First-principles data

According to DFT (r2SCAN), ordered ZnGeAs0.5P1.5 [C2] (at 3 GPa) has a hole mass (harmonic mean over directions) of 0.217 m_e. At the DFT-PBEsol level, CaCu2P2 [I4/mmm] shows a formation energy of -0.62 eV/atom. According to DFT-PBEsol, a nanosheet of GaSe (+0.75% biaxial strain in its plane) has an energy relative to the unstrained cell of 0.778 meV/atom and a mean in-plane stress, positive in tension of 0.679 N/m. According to LAK, ordered Cd0.75Mg0.25 [R-3m] has a volume of 23.6 Å³/atom. In experiments on Cd0.75Mg0.25 (P63/mmc), the volume is 21.22 Å³/atom (diffraction). At the DFT (LDA) level, ordered Ga0.75Al0.25P [Amm2] (at 4.5 GPa) shows a calculated smallest direct gap of 1.406 eV. According to DFT-PBEsol, FeCoB2 [Pmc21] (-3.6% biaxial strain in the (001) plane) (remark: doubtful) has an energy relative to the unstrained cell of 31.43 meV/atom. At the DFT (LDA) level, GeSi2 [Imm2] (at 1 GPa) (remark: without LO-TO splitting) shows a highest zone-center phonon frequency of 496 cm-1. At the DFT-PBE level, Li2BiNbO6 [R-3] shows a mean electron effective mass of 0.70 m_e. At the DFT (r2SCAN) level, ZrVN2 [P4/mmm] (on the lattice of ZrNbN2) shows a density of states within about 0.2 eV of the Fermi level of 0.427 states/eV per atom. At the DFT-PBE level, Ba2MnHgS4 [P4/mmm] (spins alternating (001) planes) shows a density of 4.522 g/cm³ and a mean distance to the nearest neighbour of 2.582 Å. According to DFT-PBE, ZnSiN2 [R3m] (on the lattice of ZnGeN2) has a lowest optical phonon at the zone centre (negative if imaginary) of 168.2 cm⁻¹. According to SevenNet-l3i5 (machine-learned potential), SnSi2Ge3 [P3m1] (+1% uniaxial strain along [0001]) has a volume of 24.3 Å³/atom. At the hybrid DFT (HSE06) level, a sheet of Zr2SnPtSe8 (on the lattice of Zr2SnPtS8) shows a calculated smallest direct gap of 0.766 eV. At the PBE0 level, ordered Hg0.5Zn0.5Te [P3m1] (on the lattice of CdZnTe2) shows a calculated band gap of 1.30 eV. At the DFT-PBE level, RbPb2AsBr2 [P-6m2] shows an elastic constant C44 of 14.81 GPa, a Poisson's ratio (Hill average) of 0.299, a longitudinal speed of sound in a polycrystal of 2.674 km/s, a transverse speed of sound in a polycrystal of 1.431 km/s and an elastic Debye temperature of 145.8 K. At the Tersoff (force field) level, SiGe [P-6m2] (at 2 GPa) shows a volume of 20.8 Å³/atom. According to DFT-PBEsol, GeS [P63/mmc] has a calculated band gap of 0.00 eV. When GeS (Pnma) is measured, the band gap is 1.77 eV (298 K). According to PET-MAD-S 1.6+D3(BJ) (machine-learned potential), ordered WS0.25Se1.75 [P3m1] (+1.2% uniaxial strain along [1-100]) has a volume of 20.6 Å³/atom. At the SCAN level, O3-NaCrO2 [R-3m] (at 5 GPa) shows a net magnetic moment of 0.75 μB/atom. At the DFT-PBE level, tetragonal SrTiO3 [I4/mcm] (-3.6% biaxial strain in the (001) plane, other dimensions held) (remark: doubtful) shows a hole mass (harmonic mean over directions) of 1.696 m_e. According to DFT-PBE, Sr2CaCl6 [I4/mmm] (on the lattice of Ba2CaCl6) has a mean distance to the nearest neighbour of 2.826 Å and a mean distance from the Sr site to its 4 nearest neighbours of 3.007 Å. According to PBE+D3, Li8PbO6 [R-3] (+2.25% shear strain between [1-100] and [0001]) (remark: doubtful) has a hole mass (harmonic mean over directions) of 1.663 m_e. According to MACE-MPA-0 (machine-learned potential), TiTaGe4 [F222] (-0.5% biaxial strain in the (100) plane) has an energy relative to the unstrained cell of 0.934 meV/atom and a mean in-plane stress, positive in tension of -1.866 GPa. At the DFT-PBEsol level, Pb2TiMoO6 [Fm-3m] (remark: doubtful) shows a net magnetic moment of 0.05 μB/atom. According to DFT (LDA), ordered Cd0.5Zn0.5Ge2O5 [Amm2] (-2.4% biaxial strain in the (001) plane, other dimensions held) has a mean electron effective mass of 0.24 m_e. According to DFT-PBE, YZr3 [Pm-3m] has a bulk modulus of 73 GPa. According to DFT (r2SCAN), anatase TiO2 [I41/amd] has a lattice constant a of 3.786 Å, a lattice constant c of 9.591 Å, a density of 3.858 g/cm³, a mean distance to the nearest neighbour of 1.937 Å, a shortest distance from O to its first shell of neighbours of 1.937 Å and a longest distance from O to its first shell of neighbours of 1.989 Å. In the lab, it shows a = 3.785, c = 9.514 Å (anatase) and a density of 3.9 g/cm³ (anatase, theoretical density). At the DFT-PBEsol level, Pb3Zr2TiO9 [Pm] (+1.6% biaxial strain in the (010) plane, other dimensions held) shows an energy relative to the unstrained cell of 5.523 meV/atom and a mean in-plane stress, positive in tension of 3.899 GPa. According to DFT (LDA), ordered In0.5Ga0.5S [P-6m2] (remark: doubtful: it includes the strain energy of another functional's geometry) has a formation energy of -0.64 eV/atom. At the CHGNet 0.3.0+D3(BJ) (machine-learned potential) level, K10N3I [P-6m2] shows a volume of 35.0 Å³/atom. At the HSE06@PBE level, Ca4PSbO [I4mm] shows a calculated smallest direct gap of 2.184 eV. According to SevenNet-0+D3(BJ) (machine-learned potential), InScO3 [C2/m] has a bulk modulus of 137 GPa.